Computed values

## MnPd4Au [Cmmm]
r2SCAN results
volume: 15.3 Å³/atom

## TiRhZn2 [Pmmn]
r2SCAN results
volume: 14.1 Å³/atom

## Ir5PtAl6 [Cmmm, No. 65]
r2SCAN results
volume: 13.6 Å³/atom

## CeNiH4 [P21/m]
r2SCAN results
volume: 9.3 Å³/atom

## C20H12N4S2Se2 [P21/c, No. 14]
r2SCAN+rVV10 results
volume: 11.1 Å³/atom

## Na2TlNbSe4 [Fmm2, No. 42]
r2SCAN+rVV10 results
volume: 27.0 Å³/atom

## Sc2AlSi2 [Immm, No. 71]
r2SCAN results
volume: 17.5 Å³/atom

## Zr2Mn7 [Cm]
r2SCAN results
volume: 16.2 Å³/atom

## WIr3 [Pmmn, No. 59]
r2SCAN results
volume: 14.5 Å³/atom
lab value: WIr3 (P63/mmc): volume = 14.35 Å³/atom (diffraction)

## CuPtSbO6 [P-31c, No. 163]
r2SCAN results
volume: 10.9 Å³/atom

## Na4UPu3Se8 [R-3m, No. 166]
r2SCAN+rVV10 results
volume: 26.4 Å³/atom

## SrCuRuO5 [C2/c, No. 15]
r2SCAN results
volume: 12.6 Å³/atom

## Sr2ZnGa [P4/mmm, No. 123]
r2SCAN results
volume: 29.3 Å³/atom

## BaCa2Al2Ge2 [Immm, No. 71]
r2SCAN results
volume: 27.2 Å³/atom

## C20H13ClO3 [P-1, No. 2]
r2SCAN+rVV10 results
volume: 10.1 Å³/atom

## AlSe [R-3m, No. 166]
r2SCAN+rVV10 results
volume: 25.1 Å³/atom

## Ca2Al7 [R-3m, No. 166]
r2SCAN results
volume: 20.1 Å³/atom

## Eu3Ga5 [Cmcm]
r2SCAN results
volume: 23.3 Å³/atom
lab value: Eu3Ga5 (Amm2): volume = 24.16 Å³/atom (diffraction)

## Mn3PdP2 [Pmc21, No. 26]
r2SCAN results
volume: 14.2 Å³/atom

## LiSeH [Ama2, No. 40]
r2SCAN results
volume: 18.4 Å³/atom

## Mg12ZnIn3 [P4/mmm, No. 123]
r2SCAN results
volume: 21.6 Å³/atom

## C32H22F10N2O6 [P-1]
r2SCAN+rVV10 results
volume: 9.8 Å³/atom

## La6SnTe5 [C2/m, No. 12]
r2SCAN+rVV10 results
volume: 34.1 Å³/atom

## AuGeSi [Amm2, No. 38]
r2SCAN results
volume: 21.5 Å³/atom